* InZr3S [C2/m]: r2SCAN meta-GGA Im ε_inter at ħω = 0.5 eV 39, Im ε_inter at ħω = 0.75 eV 34, Im ε_inter at ħω = 1 eV 29, Im ε_inter at ħω = 1.25 eV 27, Im ε_inter at ħω = 1.5 eV 22, Im ε_inter at ħω = 2 eV 20
* PuBa2RbO6 [P21/c]: r2SCAN meta-GGA computed band-gap energy 2.20 eV
* TeSe2 [P21]: r2SCAN+rVV10 main component V_zz of the EFG tensor at Te -94.0 ×10²¹ V/m², asymmetry parameter of the electric field gradient at Te 0.20
* Nb2TiBa3O9 [P-3m1]: r2SCAN+U electron occupation of the 2p subshell per oxygen atom 5.0, E_F-referenced center of mass of the occupied O 2p partial DOS -5.32 eV
* Pt2CoAl [I4/mmm]: r2SCAN meta-GGA real part of the dielectric function at 633 nm 1.7, imaginary part of the relative permittivity at 633 nm 24
* RaLaCuO5B [P4bm]: r2SCAN+U Néel point 160 K, mean-field transition temperature T_MF 572 K, paramagnetic Curie temperature θ_p -787 K, magnon bandwidth W 502 meV, maximum spin-wave velocity 130 km/s
* Be2MgCs2Se4 [C2/m]: r2SCAN+rVV10 shifted to the HSE06 gap refractive index n (λ → ∞) 2.20, electronic contribution to the dielectric constant 4.84, n at 589 nm 2.29, long-wavelength birefringence 0.028, double refraction for 589 nm light 0.031, Abbe number V_d 19
* SnSbTe4 [C2/m]: r2SCAN+rVV10 ρλ along the worst axis 51.1 ×10⁻¹⁶ Ω m²
* YSc3Ga4 [P4/mmm]: r2SCAN meta-GGA electron occupation of the 4p subshell per gallium atom 2.3, E_F-referenced center of mass of the occupied Ga 4p partial DOS -2.64 eV
* La5Co2Te [I4/mcm]: r2SCAN meta-GGA N_5d(E_F) of La in states/(eV·La atom) 0.77, N_4f(E_F) of La in states/(eV·La atom) 0.093, N_3d(E_F) of Co in states/(eV·Co atom) 0.56, N_5s(E_F) of Te in states/(eV·Te atom) 0.019, N_5p(E_F) of Te in states/(eV·Te atom) 0.11
* In2BiSrO6 [R3]: r2SCAN meta-GGA elastic constant C11 226 GPa, elastic constant C12 124 GPa, elastic constant C13 81.1 GPa, elastic constant C33 155 GPa, elastic constant C44 48.8 GPa, elastic constant C14 4.0 GPa
* CoCuLi2F6 [P21/c]: r2SCAN+U average volume of lithium atoms by Bader partitioning 3.1 Å3, average volume of copper atoms by Bader partitioning 9.2 Å3, average volume of cobalt atoms by Bader partitioning 9.1 Å3, average volume of fluorine atoms by Bader partitioning 13.0 Å3
* PdMgSc [Cmcm]: r2SCAN meta-GGA average volume of scandium atoms by Bader partitioning 12.5 Å3, average volume of magnesium atoms by Bader partitioning 7.5 Å3, average volume of palladium atoms by Bader partitioning 36.9 Å3
* Sn2Zn2KCs3 [Pm]: r2SCAN meta-GGA m_e* (DOS) 1.8 m₀, effective density of states in the conduction band at 300 K 6e+19 cm⁻³, energy offset of the second conduction band from the first 0.45 eV, m_h* 1.9 m₀, density-of-states mass m_d* for holes 2.8 m₀, 300 K effective density of valence-band states N_V 1.1e+20 cm⁻³
* ZnPdSrBa [R3m]: r2SCAN+rVV10 elastic constant C11 50.5 GPa, elastic constant C12 26.5 GPa, elastic constant C13 11.2 GPa, elastic constant C33 30.5 GPa, elastic constant C44 4.8 GPa, elastic constant C14 2.1 GPa
* WMnZnO6 [P42nm]: r2SCAN+U average electron effective mass 1.60 m₀
* GaIrRuV [F-43m]: r2SCAN meta-GGA N(E_F) with SOC 0.69 per eV per atom
* ZnCrSi4O10 [P4/ncc]: r2SCAN+U m_e* (DOS) 0.55 m₀, effective density of states in the conduction band at 300 K 1e+19 cm⁻³, separation between the lowest conduction band and the next one of the same spin 0.26 eV, E(VB) − E(VB−1) in the spin channel of the valence-band maximum 0.00 eV
* Sn3Au3K [Pmmn]: r2SCAN meta-GGA average volume per atom 24.3 A^3/atom [experiment: volume = 23.64 Å³/atom (293 K, diffraction)]
* AuSb2Te [R-3m], Mössbauer signal from 121Sb nuclei: r2SCAN+rVV10 isomeric shift of Sb referred to InSb -3.09 mm/s, nuclear quadrupole coupling constant of antimony -3.40 mm/s, main component V_zz of the EFG tensor at Sb 7.76 ×10²¹ V/m², asymmetry parameter of the electric field gradient at Sb 0.00
* TaAgTeO6 [P-31c]: r2SCAN meta-GGA electron occupation of the 5p subshell per tellurium atom 1.2, occupied Te 5p band centre relative to the VBM -6.83 eV, electron occupation of the 2p subshell per oxygen atom 4.9, occupied O 2p band centre relative to the VBM -3.89 eV
* ZnAuLa [Pnma]: r2SCAN meta-GGA unscreened free-electron (Drude) plasma energy 3.32 eV, minimum unscreened ħω_p over polarizations 2.88 eV, energy of the lowest plasmon mode 12.46 eV, LSPR quality factor −ε′/ε″ (λ = 633 nm) 0.71, solar absorptance of an opaque sample 34 %, luminous transmittance T_lum for a 10 nm thin film 35 %
* La8AuZn2 [C2/m]: r2SCAN meta-GGA main component V_zz of the EFG tensor at Zn -2.94 ×10²¹ V/m², asymmetry parameter of the electric field gradient at Zn 0.24, absolute value of the nuclear quadrupole coupling constant of zinc 8.68 MHz, highest nuclear quadrupole resonance frequency of zinc 2.57 MHz
* CuFe3(PO4)4 [Pm]: r2SCAN+U shear modulus μ 45.7 GPa, Young's modulus E 108 GPa, transverse contraction ratio 0.18, density ρ 3.61 g/cm^3, bulk modulus 55.3 GPa, A_U 1.1